Computed values

| crystal | symmetry | case | method | remark | average volume per atom [Å^3/atom] | experimental value |
|---|---|---|---|---|---|---|
| tetragonal RuWO5 | #123 | - | DFT (PBEsol) | - | 17.1 | - |
| ThCr2Si2-type BaCo2As2 | - | - | DFT-LDA | doubtful | 18.3 | - |
| ScAlN2 | P4/mmm | - | MACE-MPA-0 (machine-learned potential) | - | 10.2 | - |
| monoclinic GaBAl4N6 | #8 | - | PET-MAD-S 1.6 (machine-learned potential) | - | 9.8 | - |
| monoclinic MgPdTe4 | #14 | (010) plane strained biaxially by +1% | DFT (PBEsol) | - | 26.6 | - |
| monoclinic AlB2N2P | #8 | - | DFT (PBEsol) | - | 12.0 | - |
| rock-salt LaSb | #225 | - | PBE+D4 | - | 34.1 | volume = 34.35 Å³/atom (diffraction) |
| KYTi2O6 | I-42m | - | MACE-MPA-0+D3(BJ) (machine-learned potential) | - | 11.4 | - |
| monoclinic BaPbSn2O6 | #8 | - | MACE-MPA-0+D3(BJ) (machine-learned potential) | - | 14.2 | - |
| trigonal Li2ScAlO4 | #164 | - | DFT (PBE) | - | 11.4 | - |
| tetragonal BaTiO3 | #99 | (001) plane strained biaxially by +1% | DFT (PBE) | - | 13.5 | unstrained BaTiO3 (P4mm): volume = 12.81 Å³/atom (298 K, diffraction) |
| rhombohedral BiSbTe3 | #160 | - | SevenNet-l3i5+D3(BJ) (machine-learned potential) | - | 32.5 | - |